Calculated properties

compound & symmetry & case & lab value & functional & remark & result \\
\hline
Eu2Zn2P3 (europium zinc phosphide) & C2/m & - & - & PBE+U & - & E_f -0.8 eV atom⁻¹ \\
NbTa2C2Si & P-3m1 & - & - & GGA-PBEsol & - & E_f -0.5 eV atom⁻¹ \\
Pb2SeTe & C2/m & C2/m order & - & LAK & doubtful: it includes the strain energy of another functional's geometry & E_f -0.5 eV atom⁻¹ \\
2H-InAs & - & - & InAs (F-43m): formation enthalpy = -58.6 kJ/mol (298 K) & PBE+D3 & - & E_f -0.2 eV atom⁻¹ \\
Nb2O5 (niobium oxide) & Pmmn & -1% uniaxial strain along [001] & unstrained Nb2O5 (C2/c): volume = 11.91 Å³/atom (diffraction) & CHGNet 0.3.0 (machine-learned potential) & - & mean atomic volume 15 Å^3/atom \\
rutile NiF2 & - & - & - & r2SCAN meta-GGA & - & magnetic moment per atom 0.0 μB/atom \\
InGaAlP3 (indium gallium aluminum phosphide) & P3m1 & - & - & GGA-PBEsol & - & hole conductivity effective mass (directional harmonic mean) 0.248 m_0; Hill-averaged shear modulus GH 41.56 GPa; Hill Young's modulus EH 105.9 GPa; single-crystal elastic constant C11 140.6 GPa; single-crystal elastic constant C12 49.61 GPa \\
Cs2SiSe3 & C2/m & - & - & PBE+D3(BJ) & - & hole conductivity effective mass (directional harmonic mean) 1.461 m_0 \\
Sc3InN4 (scandium indium nitride) & I4/mmm & - & - & HSE03 & - & computed minimum vertical band gap 1.591 eV \\
ZnCdGa4O8 (zinc cadmium gallium oxide) & F-43m & - & - & GGA-PBEsol & - & mean atomic volume 11 Å^3/atom \\
Te & Pm-3m & - & Te (P3121): density = 6.237 g/cm³ (293 K) & GGA-PBE & - & unit-cell parameter a 3.199 Å; density 6.472 g/cm³; average nearest-neighbor distance ⟨dNN⟩ 3.199 Å; min. Te–1NN distance 3.199 Å; largest Te–ligand distance in the first coordination shell 3.199 Å \\
quartz-type GaPO4 & - & +1% biaxial strain in the (0001) plane & unstrained GaPO4 (P3121): volume = 12.74 Å³/atom (293 K, diffraction) & GGA-PBE & - & mean atomic volume 14 Å^3/atom \\
SnGeTiSiO8 & Imm2 & on the lattice of SnGeHfSiO8 & - & GGA-PBEsol & - & average nearest-neighbor distance ⟨dNN⟩ 1.887 Å; Ti-site bond length averaged over the 6 nearest neighbours 1.988 Å \\
Cr2Fe2C (chromium iron carbide) & P4/mmm & +1% uniaxial strain along [001] & - & LAK & doubtful: the average over energy may be far from the value at the Fermi level itself, and can even change the other way & near-Fermi-level density of states (DOS, window half-width ≈ 0.2 eV) 0.823 states/eV per atom \\
h-BN & P63/mmc & -1.2% biaxial strain in the (0001) plane & - & LDA (VWN) & doubtful & hole conductivity effective mass (directional harmonic mean) 0.887 m_0 \\
WMoN2 & P3m1 & +3% biaxial strain in the (0001) plane & - & rSCAN & - & near-Fermi-level density of states (DOS, window half-width ≈ 0.4 eV) 0.390 states/eV per atom \\